[r2SCAN+rVV10] gallium monoiodide (Cmcm) (remark: without LO-TO splitting): top zone-centre optical mode = 102 cm-1
[the Bethe-Salpeter equation (on r2SCAN's bands, from G0W0's gap)] B1 lithium chloride: theoretical energy of the lowest optically active exciton (with E_g from G0W0) = 8.49 eV
[r²SCAN] La3Ru (I-42m): magnetic moment = 0.00 μB/atom
[derived from G0W0@r2SCAN] RbTiIO6 (P312): theoretical G₀W₀ quasiparticle band gap = 4.50 eV
[r²SCAN] Bi2CsF7 (Cmm2): magnetic moment = 0.00 μB/atom
[HSE06+D3] MoWSe4 (P-6m2): theoretical E_g^dir = 1.86 eV, theoretical band gap with SOC = 1.06 eV, crystallographic density D_x = 8.74 g/cm^3, E_hull (compound itself excluded from the hull) = 1 meV/atom; vs measured: Mo0.5W0.5Se2 (monolayer, P63/mmc): optical gap 1.65 eV (monolayer, 12 K, photoluminescence); MoWSe4 (alloy, P63/mmc): smallest direct gap 1.6 eV (80 K, reflectance)
[r²SCAN] AlBa4Si3 (Amm2): E_hull (compound itself excluded from the hull) = 24 meV/atom, DOS at the Fermi level = 0.51 per eV per atom
[anisotropic Eliashberg theory in PBEsol] MgGa2 (Cmcm): critical temperature within the anisotropic Migdal–Eliashberg formalism = 5.2 K
[r²SCAN] cubic perovskite cesium tin trichloride: crystallographic density D_x = 3.45 g/cm^3, E_hull (compound itself excluded from the hull) = 27 meV/atom, cohesive energy per atom = 3.20 eV per atom; vs measured: CsSnCl3 (monoclinic, P21/c): density 3.46 g/cm³ (single crystal, X-ray density)
[r2SCAN+rVV10] LaLiO2 (P4/nmm): crystallographic density D_x = 4.27 g/cm^3, cohesive energy per atom = 5.73 eV per atom
[r²SCAN] iodine monobromide (Cmcm): crystallographic density D_x = 4.28 g/cm^3, E_hull (compound itself excluded from the hull) = -26 meV/atom; vs measured: IBr (orthorhombic, Cmc21): density 4.416 g/cm³ (279 K)
[an optimally tuned hybrid (PBE-based)] Ga2SiO5 (P-1): tuned fraction of short-range exact exchange = 31.0 %, spatial spread of the Wannier orbital on which the hybrid functional is tuned = 0.87 Å²
[a learned potential, in random cells that it relaxed and DFT didn't] GaZnLi2 (F-43m), pair: Ga Zn: ordering energy ΔE_ord from a machine-learned interatomic potential, in cells optimised with that potential and not with DFT = 14 meV/atom
[vdW-DF3-opt2] SiI (P6_3/mmc): crystallographic density D_x = 3.97 g/cm^3, E_hull (compound itself excluded from the hull) = 101 meV/atom
[r2SCAN+rVV10] Sb2SiO5 (C2/c): lowest optical phonon frequency at Γ = 64 cm-1, highest zone-centre vibrational frequency including the LO shift = 1095 cm-1, minimum principal static dielectric constant ε_s,min = 12.15
[r²SCAN] MoFeLi3O5 (P-1): volumetric heat capacity at 298 K in the harmonic approximation (r2SCAN) = 3.56 MJ/(m³·K)
[r²SCAN] SnPtMg (P6_3mc): width of the hyperbolic energy window = 0.00 eV, C* = 3, L* = 75, a* = 1, b* color value (+ yellow, − blue) = 3, lowest principal plasma energy = 6.49 eV
[DD-RSH-CAM with spin-orbit coupling] anti-Ruddlesden-Popper Sr4P2O (I4/mmm): theoretical excess of the smallest direct bandgap over the fundamental bandgap at the DD-RSH-CAM level = 0.04 eV
[HSE06] HfTiCl4 (Cm): theoretical E_gap = 1.29 eV
[HSE06] AuNaTe (Cmcm): theoretical E_gap = 2.40 eV
[r²SCAN] Mn2CaN2 (P-3m1): m_e* = 1.32 m_0
[r2SCAN+rVV10] IrSi3As3 (Cm): lowest optical phonon frequency at Γ = 150 cm-1, highest zone-centre vibrational frequency including the LO shift = 484 cm-1
[PBE, for the best-conducting or the mean polarisation] SrNi2Si2 (I4/mmm), wavelength: 800, thickness: 10: energy of the first plasmon for the polarisation of highest conductivity or averaged over polarisations = 14.72 eV
[r²SCAN] AlV4GeC2 (P-3m1): ΔE_f = -0.56 eV per atom